Simulation summary

According to GW (G0W0 from PBE), ordered Sn0.125Si0.875 (#121) has a calculated E_gap of 0.93 eV.
At the rMS-RPBEl level, WHfO4 (#125) (remark: doubtful: a missing or small moment may come from starting with too little spin, or none) shows a calculated E_gap of 0.00 eV.
At the DFT (r2SCAN) level, Sn5S2SeTe2 (#166) shows a calculated E_gap of 0.00 eV.
According to HSEsol, β-HgS (#216) has a calculated E_gap of 0.29 eV. In experiments on HgS (F-43m), the optical gap is 0.54 eV (film, absorption edge from transmission and reflection).
At the GW (G0W0 from r2SCAN) level, Bi4SSeTe4 (#8) shows a calculated E_gap of 1.07 eV.
At the DFT (r2SCAN) level, Mn5CoSn6 (#71) shows a calculated E_gap of 0.00 eV.
According to AM05, Al3Cu4 (#139) (+1% axial strain in the [001] direction) has a calculated E_gap of 0.00 eV. When unstrained Al3Cu4 (monoclinic) is measured, the band gap is 0 eV (metallic, no gap).
According to hybrid DFT (HSE06), BaInTe2F (#123) has a calculated E_gap of 0.00 eV.
At the DFT (LDA) level, K2NiF4-type Ca2GeO4 (I4/mmm) shows a calculated E_gap of 3.42 eV.
According to r2SCAN0, Ga4AlBP6 (#156) has a calculated E_gap of 2.42 eV.
At the DFT (LDA) level, C12H14Cl4N4O2Pt (#2) (1.5 GPa) shows a calculated E_gap of 1.49 eV.
According to TASK, TaCl3Br (#12) has a calculated E_gap of 1.77 eV.